Calculated properties

compound  symmetry  case  functional  remark  result  observed
Ra₂AsI  R3̄m  -  DFT (PBEsol)  -  elastic tensor component C33 34.57 GPa; elastic tensor component C44 15.36 GPa; VRH Poisson's ratio 0.280; aggregate compressional wave velocity VP 2.605 km s⁻¹; isotropic aggregate VS 1.440 km s⁻¹; Debye temperature ΘD from the average sound velocity 135.4 K  -
LaY₂F₃At₆  Cm  -  PET-MAD-S 1.6+D3(BJ) (machine-learned potential)  -  incompressibility 23 GPa  -
magnesium aluminate  Imma  -  DFT (PBEsol)  without LO-TO splitting  maximum zone-center phonon frequency (no LO-TO splitting) 749 cm^-1  MgAl2O4 (cubic spinel, Fd-3m): highest zone-centre phonon 768 cm⁻¹ (single crystal, confocal Raman)
Al-Ti compound AlTi  Cmme  -  hybrid DFT (HSE06)  doubtful: it includes the strain energy of another functional's geometry  E_f -0.17 eV/atom  AlTi (P4/mmm): formation enthalpy -72.4 kJ/mol (from fcc Al and alpha-Ti)
Ni-Cu-Ag compound Ni₉Cu₂Ag  C2/m  -  optB88-vdW  -  computed bandgap energy 0.00 eV  -
ordered MnS₀.₂₅Se₀.₇₅  Cm  -  r2SCAN+rVV10  not the ground state  maximum site-projected spin moment 4.541 μ_B  -
tin(IV) fluoride  I4̄3m  -  PBEsol+D3  -  minimum optical phonon frequency ω_min at the Γ point (imaginary modes negative) -55.57 cm^-1  -
copper titanium phosphide CuTiP₂  P4/nmm  -  hybrid DFT (HSE06)  doubtful: the average over energy may be far from the value at the Fermi level itself, and can even change the other way  density of electronic states g(E) within roughly 0.2 eV on either side of the Fermi level 0.266 states/eV per atom  -
SrIn2Se4  I422  -  r2SCAN+D3(BJ)  -  static k value 12.0  -
ordered CsI₂.₅Cl₀.₅  R3̄m  -  r2SCAN0  -  V/N 46.2 Å³/atom  -
Hf₂ZrCN₂  P3m1  +3% uniaxial strain along [11-20]  DFT (r2SCAN)  -  minimum optical phonon frequency ω_min at the Γ point (imaginary modes negative) 88.81 cm^-1  -
Cu7P  Fm-3m  -  DFT (PBEsol)  -  minimum optical phonon frequency ω_min at the Γ point (imaginary modes negative) 48.39 cm^-1  -